Al5P3As2 (space group R3m) by PET-OMat-S (machine-learned potential) (remark: without LO-TO splitting) => highest-frequency Γ mode without LO–TO splitting 455 cm^-1
cubic K₂GeF₆ by PBEsol (remark: without LO-TO splitting) => highest-frequency Γ mode without LO–TO splitting 609 cm^-1; vs experiment: K2GeF6 (P-3m1): highest zone-centre phonon 630 cm⁻¹ (powder, Raman)
α-Bi2SeO5 (space group Aem2) by r²SCAN+D3(BJ) (remark: without LO-TO splitting) => highest-frequency Γ mode without LO–TO splitting 819 cm^-1
V5Al (space group Cmmm), at 5 GPa by PET-OMat-S (machine-learned potential) (remark: without LO-TO splitting) => highest-frequency Γ mode without LO–TO splitting 404 cm^-1
stannite Cu₂HgSiTe₄ by PET-OMAD-S (machine-learned potential) (remark: without LO-TO splitting) => highest-frequency Γ mode without LO–TO splitting 344 cm^-1
CdCu4S4Se (space group R3m) by r2SCAN (remark: without LO-TO splitting) => highest-frequency Γ mode without LO–TO splitting 316 cm^-1
Ca4Cu4SbAs3 (space group I4mm), at 5 GPa by PET-OMat-S (machine-learned potential) (remark: without LO-TO splitting) => highest-frequency Γ mode without LO–TO splitting 245 cm^-1
Li₂HfO₃ (space group Cmmm, no. 65) by WC (remark: without LO-TO splitting) => highest-frequency Γ mode without LO–TO splitting 643 cm^-1
Cu3VSe3Te (space group R3m) by PET-OMAD-S+D3(BJ) (machine-learned potential) (remark: without LO-TO splitting) => highest-frequency Γ mode without LO–TO splitting 337 cm^-1
TaPt (space group Cmcm, no. 63) by r2SCAN (remark: without LO-TO splitting) => highest-frequency Γ mode without LO–TO splitting 188 cm^-1
Pd₉AlIn₂ (space group Immm, no. 71), +2.4% biaxial strain in the (001) plane, other dimensions held by PBEsol (remark: without LO-TO splitting) => highest-frequency Γ mode without LO–TO splitting 225 cm^-1
Li₂BaSrSb₂ (space group P3̄m1, no. 164), on the lattice of Li2BaCaSb2 by PET-OMAD-S+D3(BJ) (machine-learned potential) (remark: without LO-TO splitting) => highest-frequency Γ mode without LO–TO splitting 393 cm^-1